{"compound": "orthorhombic Ti6Nb2Si7Ge", "space_group": "No. 47", "method": "DFT (r2SCAN)", "longest Ti bond length in the first coordination shell [angstrom]": 2.940}
{"compound": "rhombohedral Bi2Sb2S3Se3", "space_group": "No. 160", "system": "at 1 GPa", "method": "PBE+D3(BJ)", "remark": "doubtful: the gap is so narrow that the bands may be inverted", "conduction-band effective mass [m0]": 0.18}
{"compound": "monoclinic ordered Mg0.25Zn0.75O", "space_group": "No. 8", "system": "-1.2% biaxial strain in the (100) plane", "method": "DFT (r2SCAN)", "calculated energy band gap [eV]": 1.81, "experiment": "Mg0.25Zn0.75O (alloy, P63mc): band gap 3.83 eV (film, optical absorption)"}
{"compound": "monoclinic FeMnGe2", "space_group": "No. 4", "system": "-0.8% uniaxial strain along [100]", "method": "DFT (PBE)", "net magnetic moment μ [μB per atom]": 0.78}
{"compound": "hexagonal MoSSe", "space_group": "No. 187", "system": "-2% biaxial strain in the (0001) plane", "method": "DFT (LDA)", "calculated direct gap Eg,dir [eV]": 1.225}
{"compound": "MgZnO2", "space_group": "Ima2", "system": "+2.25% uniaxial strain along [010]", "method": "HSE06@PBE", "calculated direct gap Eg,dir [eV]": 3.527, "experiment": "MgZnO2 (alloy, P63mc): band gap 4.5 eV (film)"}
{"compound": "Ge2SeS", "space_group": "Pmc21", "method": "rev-vdW-DF2", "calculated direct gap Eg,dir [eV]": 1.091, "experiment": "Ge2SeS (alloy, Pnma): smallest direct gap 1.38 eV (polarised absorption and photoreflectance)"}
{"compound": "orthorhombic Al4Ga2Pt6Eu", "space_group": "No. 71", "method": "PBE+U", "formation energy from the elements [eV atom⁻¹]": -0.81}
{"compound": "monoclinic InAlHgO2Se2", "space_group": "No. 5", "method": "DFT (PBE)", "min. optical phonon freq. at Γ (imag. as negative) [cm^-1]": -37.25}
{"compound": "tetragonal Ni2YLaO6", "space_group": "No. 123", "method": "TPSS", "calculated energy band gap [eV]": 0.00}
{"compound": "RuNiGaAl", "space_group": "P4mm", "system": "-3% biaxial strain in the (001) plane", "method": "DFT (PBEsol)", "cell volume per atom [A^3/atom]": 12.2}
{"compound": "orthorhombic SnHfO4", "space_group": "No. 65", "system": "+1.5% shear strain between [010] and [001]", "method": "GW (G0W0@LDA)", "calculated direct gap Eg,dir [eV]": 4.247}